{"compound": "nickeline (NiAs)", "space_group": "P6_3/mmc, no. 194", "system": "(0001) biaxial strain, ε = +2.25%", "method": "r2SCAN meta-GGA", "atomic volume [Å^3/atom]": 14.4, "expt.": "unstrained NiAs (P63/mmc): volume = 14.07 Å³/atom (diffraction)"}
{"compound": "MnNbO3", "space_group": "R-3c, no. 167", "system": "moments aligned ferromagnetically", "method": "BEEF-vdW", "net spin moment [Bohr magnetons per atom]": 0.80}
{"compound": "Ni3Cu7", "space_group": "Cm, no. 8", "method": "BEEF-vdW", "remark": "doubtful: it includes the strain energy of another functional's geometry", "enthalpy of formation [eV atom⁻¹]": 0.05}
{"compound": "C14H4S12", "space_group": "P-1, no. 2", "system": "4 GPa", "method": "CHGNet 0.3.0+D3(BJ) (machine-learned potential)", "minimum optical phonon frequency ω_min at the Γ point (imaginary modes negative) [cm⁻¹]": 41.48}
{"compound": "TaNb2", "space_group": "Fd-3m", "method": "PET-OMat-S (machine-learned potential)", "arithmetic mean of the Voigt and Reuss shear moduli [GPa]": 35.72, "VRH Young's modulus [GPa]": 100.4, "C11 [GPa]": 215.6, "C12 [GPa]": 159.5, "C44 [GPa]": 42.02, "isotropic Poisson ratio (VRH)": 0.406}
{"compound": "Ti4MoCu3", "space_group": "P4/mmm, no. 123", "system": "-2.4% [100] uniaxial strain", "method": "DFT-LDA", "density of states within about 0.2 eV of the Fermi energy [states/eV per atom]": 1.175, "near-E_F spin polarization [%]": 0.73, "maximum spin magnetic moment on a single atom [μB]": 0.577}
{"compound": "KAgZn2F6", "space_group": "P4/mmm, no. 123", "method": "r2SCAN meta-GGA", "calculated direct band gap [eV]": 3.394}
{"compound": "NbMo2SiN2", "space_group": "P4mm, no. 99", "method": "DFT (PBEsol)", "atomic volume [Å^3/atom]": 12.0}
{"compound": "Sc2Pd3Ag", "space_group": "P4mm, no. 99", "method": "r2SCAN meta-GGA", "density of states within about 0.2 eV of the Fermi energy [states/eV per atom]": 0.564}
{"compound": "GeSnS2Te2", "space_group": "P-3m1, no. 164", "method": "vdW-DF2", "atomic volume [Å^3/atom]": 29.5}
{"compound": "LiH3N3C3Se3Cl", "space_group": "R3m", "system": "at 2 GPa", "method": "B3LYP", "calculated energy gap [eV]": 2.13}
{"compound": "V4N", "space_group": "Pm-3m, no. 221", "system": "(110) biaxial strain, ε = +0.5%", "method": "r2SCAN+rVV10", "atomic volume [Å^3/atom]": 11.8}
{"compound": "CoPt2Ni8", "space_group": "C2/m, no. 12", "method": "HISS", "calculated energy gap [eV]": 0.00}
{"compound": "AgNi8In3", "space_group": "R3m, no. 160", "method": "PBEsol+DMFT", "largest lasting magnetic moment of any d shell in the paramagnetic regime [μB]": 0.193, "max. instantaneous d moment [μB]": 1.010, "quasiparticle mass renormalisation": 1.787}
{"compound": "Se", "space_group": "Cmcm, no. 63", "method": "HSE06+BSE", "median optical excitation energy [eV]": 2.887}
{"compound": "C6H6N4O2", "space_group": "P-1, no. 2", "system": "(001) biaxial strain, ε = +3%", "method": "r2SCAN+D3(BJ)", "remark": "doubtful", "hole effective mass (harmonic mean over directions) [m_0]": 4.373}
{"compound": "Sr2ZrTiO6", "space_group": "P4/mmm, no. 123", "system": "at the lattice parameters of Ba2ZrTiO6", "method": "DD-r2SCANH", "calculated energy gap [eV]": 3.63}
{"compound": "PbSnZnTe3", "space_group": "Imm2, no. 44", "method": "HSE06 hybrid DFT", "calculated energy gap [eV]": 0.00}
{"compound": "BaTi2O5", "space_group": "C2/m, no. 12", "system": "8 GPa", "method": "r2SCAN meta-GGA", "hole effective mass (harmonic mean over directions) [m_0]": 2.674}
{"compound": "Ru3Pt2Ag", "space_group": "Cm, no. 8", "system": "(001) biaxial strain, ε = -1%", "method": "DFT (PBEsol)", "density of states within about 0.2 eV of the Fermi energy [states/eV per atom]": 1.093, "strain energy per atom [meV atom⁻¹]": 4.971, "mean biaxial stress (tension positive) [GPa]": -5.658}
{"compound": "HfZrTiNi4As3P", "space_group": "Pm, no. 6", "system": "+2% biaxial strain parallel to (001), zero out-of-plane strain", "method": "DFT (PBEsol)", "remark": "doubtful: the average over energy may be far from the value at the Fermi level itself, and can even change the other way", "density of states within about 0.4 eV of the Fermi energy [states/eV per atom]": 0.429}
{"compound": "AgNiIn2", "space_group": "P3m1, no. 156", "system": "16 GPa", "method": "r2SCAN meta-GGA", "unit-cell parameter a [Å]": 2.991, "cell length c [Å]": 8.530, "crystallographic density D_x [g/cc]": 9.958, "avg. NN distance r_NN [Å]": 2.612, "minimum first-shell coordination distance d_min of Ni [Å]": 2.520, "maximum distance from Ni to its first-shell neighbors [Å]": 2.569}
{"compound": "ilmenite-type ZnTiO3", "system": "+1% [0001] uniaxial strain", "method": "HSE06 hybrid DFT", "calculated energy gap [eV]": 4.82, "expt.": "unstrained ZnTiO3 (R-3): band gap = 3.1 eV"}
{"compound": "Sr4AuHg3", "space_group": "Pmm2, no. 25", "method": "r2SCAN meta-GGA", "K_0 [GPa]": 32}